According to DFT-PBEsol, the (11-20) surface of rhombohedral GeSe (R3m) (15.7 Å film) has an ionization potential (IP) of 4.8 eV. Measurements on GeSe (orthorhombic (GeS-type, Pnma)) find an ionisation energy of 5.47 eV (photoemission).

At the HSE03 level, the (110) surface of ScInN2 (P4/mmm) (9.2 Å film) shows a calculated Eg (direct) of 1.211 eV.

According to DFT-PBEsol, the (100) face of Sc3Al2N5 (C2/m) (t_film = 8.8 Å) has an avg. NN distance rNN of 1.960 Å, a distance between the top and bottom atomic planes of the slab of 7.693 Å and a minimum nearest-neighbour distance of 1.814 Å.

At the PBE+D3(BJ) level, In2SeS (R3m) shows a hole effective mass (harmonic mean over directions) of 0.214 m₀.